Q: What does r²SCAN give for Li2TiSiO5 in P4/nmm?
A: The self-trapping energy of the electron polaron is 1.03 eV and the energy of the self-trapped electron level below the conduction band edge is 2.30 eV.

Task: estimate the r²SCAN result for LuAlO3 perovskite.
Answer: formation energy from the elements -3.6 eV/atom

Task: estimate the GGA-PBE result for double perovskite La2MgTiO6.
Answer: net spin moment 0.0 μ_B/atom

Q: What does r²SCAN give for Laves phase Ti2Ni3Si?
A: The largest atomic magnetic moment is 0.57 μ_B and the magnitude of the spin polarisation of the Fermi-level density of states is 42 %.

Q: What does r2SCAN+rVV10 give for SbCH3Cl2 in Pm?
A: The net spin moment is 0.0 μ_B/atom.

Q: What does r2SCAN+U+rVV10 give for CoMnO2 in Pna21?
A: The largest atomic magnetic moment is 3.99 μ_B, the magnetic polarization J is 0.47 T and the energy of the lowest non-ferromagnetic order relative to the ferromagnetic state is -117 meV per magnetic atom.

Q: What does GGA-PBE give for NaPd3 in Pm-3m?
A: The crystallographic density Dx is 8.78 g/cc, the decomposition energy (negative if stable) is 126 meV atom⁻¹, the cohesive energy Ec is 3.06 eV/atom and the N(EF) is 1.25 per eV per atom.

Task: estimate the r²SCAN result for Zr2TiRu3As3 in Amm2.
Answer: atomic volume 16 Å3/atom

Task: estimate the r²SCAN result for Mn4FeB2P in I4/mcm.
Answer: largest atomic magnetic moment 2.45 μ_B, magnetic polarization J 1.69 T, magnitude of the spin polarisation of the Fermi-level density of states 39 % and energy of the lowest non-ferromagnetic order relative to the ferromagnetic state 34 meV per magnetic atom

Task: estimate the r2SCAN+U result for Pb2CrVO6 in P21/m.
Answer: formation energy from the elements -2.0 eV/atom

Q: What does r2SCAN+rVV10 give for LiO2 in I4/mmm (remark: the magnetic order is undecided)?
A: The largest atomic magnetic moment is 0.36 μ_B, the magnetic polarization J is 0.40 T, the magnitude of the spin polarisation of the Fermi-level density of states is 100 % and the energy of the lowest non-ferromagnetic order relative to the ferromagnetic state is 0.3 meV per magnetic atom.

Task: estimate the GGA-PBE result for Zr2Bi in C2/m.
Answer: formation energy from the elements -0.3 eV/atom

Q: What does HSE give for CsRbI2 in P4/mmm?
A: The theoretical band-gap energy is 4.6 eV.

When NaBiS2 (alloy, Fm-3m) is measured, the band gap is 1.4 eV (nanostructure, optical absorption).
Q: What does HSE06+D3 give for NaBiS2 in I41/amd?
A: The theoretical band-gap energy is 1.1 eV.

Task: estimate the HSE result for fluorite UO2.
Answer: net spin moment 0.0 μ_B/atom

Task: estimate the r²SCAN result for LuRhIn5 in P4/mmm.
Answer: atomic volume 22 Å3/atom

Task: estimate the r²SCAN result for Lu2Fe3Co in P63/mmc.
Answer: crystallographic density Dx 10.25 g/cc, decomposition energy (negative if stable) 24 meV atom⁻¹, cohesive energy Ec 4.70 eV/atom and N(EF) 0.32 per eV per atom

Task: estimate the HSEsol result for Na4SI2 in P-3m1.
Answer: theoretical band-gap energy 3.7 eV

Q: What does r2SCAN+rVV10 give for RuIrF8 in C2?
A: The net spin moment is 0.3 μ_B/atom.

Q: What does the RPA on formation and cohesion (on PBEsol's orbitals) give for NaLiBa2F6 in R-3?
A: The formation energy in the random phase approximation is -3.61 eV/atom and the RPA atomization energy per atom is 4.56 eV/atom.

Task: estimate the r²SCAN result for TaCo2PH in Cmcm.
Answer: formation energy from the elements -0.4 eV/atom

Task: estimate the GGA-PBE result for Ti2V3Ir2Al in P-4m2.
Answer: crystallographic density Dx 9.46 g/cc, decomposition energy (negative if stable) 57 meV atom⁻¹ and cohesive energy Ec 6.13 eV/atom

Task: estimate the r2SCAN+U+rVV10 result for Fe2CrBr6 in P21/c.
Answer: theoretical band-gap energy 1.4 eV

Task: estimate the r²SCAN result for K2NaInBr4 in P4/mmm.
Answer: net spin moment 0.0 μ_B/atom

Q: What does r²SCAN give for AgRhO3 in R-3c?
A: The formation energy from the elements is -0.4 eV/atom.

Task: estimate the r²SCAN result for SrCrTeO6 in P312.
Answer: avg. E_bind of interstitial Li 3.17 eV/atom, volumetric swelling on lithium uptake 6.3 %, average open-circuit voltage (OCV) for Li insertion 3.17 V, energy above competing phases after full Li insertion 0.0 meV atom⁻¹ and average Li intercalation voltage 3.17 V

Task: estimate the HSE result for Ba2NBr in R-3m.
Answer: net spin moment 0.0 μ_B/atom

In the lab, FeSO4·H2O (C2/c) shows a highest zone-centre phonon of 3391 cm⁻¹ (powder, 295 K, FTIR transmission in KBr).
Q: What does PET-OMat, harmonic (on a structure that the potential relaxed and DFT didn't) give for szomolnokite (FeSO4·H2O) (element: Fe)?
A: The minimum optical mode frequency at Γ from a machine-learning force field (MLFF, imaginary modes negative) is 64 1/cm, the highest zone-centre mode wavenumber from an ML force field neglecting LO/TO splitting is 3230 1/cm, the lowest vibrational wavenumber among modes that double the unit cell (machine-learned force field, negative when imaginary) is 55 1/cm, the most negative phonon frequency (MLIP, 0 if no imaginary modes) is 0 1/cm, the highest phonon frequency from a machine-learned interatomic potential is 3272 1/cm and the first moment of the normalised phonon DOS from a machine-learned potential is 723 1/cm.

Task: estimate the r²SCAN result for TiCo2Pd in P4/mmm.
Answer: net spin moment 0.5 μ_B/atom

Q: What does r²SCAN give for Li4Cr2H13 in C2/m?
A: The crystallographic density Dx is 1.59 g/cc, the decomposition energy (negative if stable) is 60 meV atom⁻¹ and the cohesive energy Ec is 2.47 eV/atom.

Task: estimate the derived from G₀W₀@HSE06 result for BaAgSF in P4/nmm.
Answer: band gap increase from HSE06 to G0W0 0.55 eV

Q: What does r²SCAN give for Mn2FeBe3 in R-3m?
A: The crystallographic density Dx is 5.30 g/cc, the cohesive energy Ec is 3.88 eV/atom and the N(EF) is 0.42 per eV per atom.